{"formula": "D022 Ni3Mo", "sg": "I4/mmm", "xc": "DFT (PBEsol)", "remark": "without LO-TO splitting", "top optical phonon [cm⁻¹]": 264}
{"formula": "YAgSe2", "sg": "Pmm2", "xc": "MS0", "computed smallest direct gap [eV]": 1.354}
{"formula": "corundum-type In2S3", "case": "+1% (10-10) biaxial strain", "xc": "hybrid DFT (HSE06)", "remark": "without LO-TO splitting", "top optical phonon [cm⁻¹]": 337, "experiment": "unstrained In2S3 (tetragonal defect spinel, I41/amd): highest zone-centre phonon = 367 cm⁻¹ (Raman scattering)"}
{"formula": "Al4InAs4Sb", "sg": "R3m", "xc": "DFT (r2SCAN)", "computed smallest direct gap [eV]": 1.058}
{"formula": "SnPb4Se2Te3", "sg": "R3m", "xc": "DFT (PBEsol)", "lowest optical phonon at the zone centre (negative if imaginary) [cm⁻¹]": 32.18, "mean lattice thermal conductivity at 300 K [W/(m K)]": 1.185, "lattice thermal conductivity across the c axis at 300 K [W/(m K)]": 1.164, "lattice thermal conductivity along the c axis at 300 K [W/(m K)]": 1.229, "mean lattice thermal conductivity at 300 K with a single isotope of each element [W/(m K)]": 1.188, "experiment": "Pb0.8Sn0.2Te0.6Se0.4 (alloy, Fm-3m): thermal conductivity = 0.64 W/(m K) (295 K, less the electrons' part)"}
{"formula": "K2NbAsO6", "sg": "Fm-3m", "xc": "DFT (r2SCAN)", "density [g/cm³]": 4.976, "mean distance to the nearest neighbour [Å]": 2.042, "lattice constant a [Å]": 7.700, "mean distance from the As site to its 6 nearest neighbours [Å]": 1.854}
{"formula": "delta-GaSe", "case": "ε_[1-100] = +1%, uniaxial", "xc": "r2SCAN+D3(BJ)", "volume [Å³ per atom]": 24.7, "experiment": "unstrained GaSe (P63mc): volume = 24.41 Å³/atom (diffraction)"}
{"formula": "MgLa2TiO6", "sg": "R-3", "xc": "hybrid DFT (HSE06)", "remark": "without LO-TO splitting", "top optical phonon [cm⁻¹]": 741, "experiment": "MgLa2TiO6 (P21/c): highest zone-centre phonon = 722.2 cm⁻¹ (powder, Raman)"}
{"formula": "Rb2K2SeTe", "sg": "R3m", "xc": "mBEEF", "mean electron mass [electron masses]": 0.36}
{"formula": "Li2TeIBr5", "sg": "Cm", "case": "ε_[100] = +1%, uniaxial", "xc": "r2SCAN+D4", "computed band gap [eV]": 2.35}
{"formula": "Ga3InTe2S2", "sg": "P3m1", "case": "sheared by +1.12% between the [1-100] and [11-20] axes", "xc": "r2SCAN+D3(BJ)", "computed smallest direct gap [eV]": 0.255}
{"formula": "YbCo2 intermetallic", "sg": "I4_1/amd", "xc": "DFT (PBEsol)", "density [g/cm³]": 11.24}